Simulation summary

## CdCl2-type nickel dichloride [R-3m], (0001) biaxial strain, ε∥ = +2%, ε⊥ = 0
DFT-LDA results
lowest ω_opt(Γ) (< 0 if imaginary): 180.3 1/cm

## Al3 In1 O6 [R-3]
r2SCAN meta-GGA results
lowest ω_opt(Γ) (< 0 if imaginary): 131.9 1/cm
mean high-frequency relative permittivity: 3.254
directionally averaged long-wavelength refractive index: 1.804
birefringence (ne − no): -0.098

## Ga2 Li2 Se1 Te3 [Fmm2]
MACE-MPA-0 (machine-learned potential) results
lowest ω_opt(Γ) (< 0 if imaginary): -126.2 1/cm

## sphalerite (zinc(II) sulfide), uniaxial strain ε = +2% along [111]
GGA-PBEsol results
lowest ω_opt(Γ) (< 0 if imaginary): 270.6 1/cm
mean high-frequency relative permittivity: 6.078
directionally averaged long-wavelength refractive index: 2.465
observed: unstrained ZnS (F-43m): electronic permittivity = 5.13; unstrained ZnS (zincblende, F-43m): refractive index = 2.3

## Bi1 Li2 Mg1 [P4/mmm]
r2SCAN meta-GGA results
lowest ω_opt(Γ) (< 0 if imaginary): 124.3 1/cm

## Al3 O6 Sc1 [R3], uniaxial strain ε = +2.4% along [0001]
rigid-ion Morse (force field) results
lowest ω_opt(Γ) (< 0 if imaginary): 221.3 1/cm

## Al1 In1 P2 [P-4m2], uniaxial strain ε = +0.5% along [110]
GGA-PBE results
lowest ω_opt(Γ) (< 0 if imaginary): 101.6 1/cm

## ScIn3N4 [P3m1]
SevenNet-l3i5+D3(BJ) (machine-learned potential) results
lowest ω_opt(Γ) (< 0 if imaginary): 62.58 1/cm

## sinoite (disilicon dinitride oxide), biaxially strained by +1.2% in the (010) plane
GGA-PBEsol results
lowest ω_opt(Γ) (< 0 if imaginary): 171.7 1/cm
mean high-frequency relative permittivity: 3.393
directionally averaged long-wavelength refractive index: 1.842
observed: unstrained Si2N2O (sinoite, Cmc21): refractive index = 1.855 (at 589 nm, middle principal value)

## Hg1 Se2 Zn1 [P3m1], uniaxial strain ε = +1% along [0001]
Stillinger-Weber (force field) results
lowest ω_opt(Γ) (< 0 if imaginary): 57.58 1/cm

## PtS2 [P-3m1], +3% uniaxial strain along [1-100]
DFT-LDA results
lowest ω_opt(Γ) (< 0 if imaginary): 279.5 1/cm

## In1 Ni3 [Pm-3m]
PET-OMat-S (machine-learned potential) results
lowest ω_opt(Γ) (< 0 if imaginary): 130.0 1/cm

## Cd1 Mn2 Te4 Zn1 [R3m]
SevenNet-l3i5 (machine-learned potential) results
lowest ω_opt(Γ) (< 0 if imaginary): 24.30 1/cm

## Se (elemental selenium) [P3_121], biaxially strained by +1.5% in the (0001) plane
PBEsol+D3(BJ) results
lowest ω_opt(Γ) (< 0 if imaginary): 139.5 1/cm

## ZrTiO4 (zirconium titanate) [C2/m], (010) biaxial strain, ε∥ = +1.5%, ε⊥ = 0
PET-OMat-S (machine-learned potential) results
lowest ω_opt(Γ) (< 0 if imaginary): 93.79 1/cm

## NbOI2 (niobium oxydiiodide) [C2]
PBE+D3(BJ) results
lowest ω_opt(Γ) (< 0 if imaginary): 54.14 1/cm

## HfSiO4 [P-6m2], -4.5% biaxial strain in the (0001) plane
GGA-PBEsol results
lowest ω_opt(Γ) (< 0 if imaginary): -133.3 1/cm
mean high-frequency relative permittivity: 2.260
directionally averaged long-wavelength refractive index: 1.503
birefringence (ne − no): 0.030
observed: unstrained HfSiO4 (phase not stated): electronic permittivity = 3.8

## MgAgAs-type hafnium nickel stannide, uniaxial [111] strain of -4.5%, laterally clamped
PET-MAD-S 1.6 (machine-learned potential) results
lowest ω_opt(Γ) (< 0 if imaginary): 183.9 1/cm

## Ru [P63/mmc]
MACE-MPA-0 (machine-learned potential) results
lowest ω_opt(Γ) (< 0 if imaginary): 104.0 1/cm

## MoTe2, sheet
PET-OMat-S (machine-learned potential) results
lowest ω_opt(Γ) (< 0 if imaginary): 114.7 1/cm

## Ge2 Si1 Sn1 [Pmm2], pressurized to 1 GPa
GFN1-xTB (tight binding) results
lowest ω_opt(Γ) (< 0 if imaginary): 37.86 1/cm

## Hg1 Te2 Zn1 [R3m], biaxially strained by +1.2% in the (0001) plane
PET-MAD-S 1.6 (machine-learned potential) results
lowest ω_opt(Γ) (< 0 if imaginary): 26.92 1/cm

## CaCd2ZnO4 [P3m1]
MACE-MPA-0 (machine-learned potential) results
lowest ω_opt(Γ) (< 0 if imaginary): 45.92 1/cm

## Cd1 Mg1 S1 Se1 [R3m], uniaxial strain ε = +1.2% along [0001]
PET-OMat-S (machine-learned potential) results
lowest ω_opt(Γ) (< 0 if imaginary): 48.64 1/cm

## TiCo2Bi [Fm-3m]
DFT-LDA results
lowest ω_opt(Γ) (< 0 if imaginary): -91.48 1/cm

## Al2PAs [R3m]
r2SCAN meta-GGA results
lowest ω_opt(Γ) (< 0 if imaginary): 96.45 1/cm

## LaYO3 [P3m1], at 5 GPa
GGA-PBEsol results
lowest ω_opt(Γ) (< 0 if imaginary): 127.2 1/cm
mean high-frequency relative permittivity: 4.765

## Cs3Ag2Cl5 [P4/mmm]
PET-MAD-S 1.6 (machine-learned potential) results
lowest ω_opt(Γ) (< 0 if imaginary): -65.01 1/cm

## TiW [Cmmm], +1.6% biaxial strain in the (010) plane, other dimensions held
MACE-MPA-0 (machine-learned potential) results
lowest ω_opt(Γ) (< 0 if imaginary): 136.1 1/cm

## Ca1 Cd1 F4 [P4/mmm], in the unit cell of CaMgF4
GGA-PBE results
lowest ω_opt(Γ) (< 0 if imaginary): 152.7 1/cm
mean high-frequency relative permittivity: 2.544
directionally averaged long-wavelength refractive index: 1.595
birefringence (ne − no): 0.006

## Cd1 Hg1 Se2 [P3m1], uniaxial strain ε = +2.4% along [1-100]
PET-OMAD-S (machine-learned potential) results
lowest ω_opt(Γ) (< 0 if imaginary): 24.13 1/cm

## Hg1 S1 Te1 Zn1 [P3m1]
Stillinger-Weber (force field) results
lowest ω_opt(Γ) (< 0 if imaginary): 39.24 1/cm